How well do first-principles methods describe C6H9IO4 (P212121)?

Volume: lab: 9.51 Å³/atom (120 K, diffraction) | calculated: r²SCAN+rVV10 9.22 Å³/atom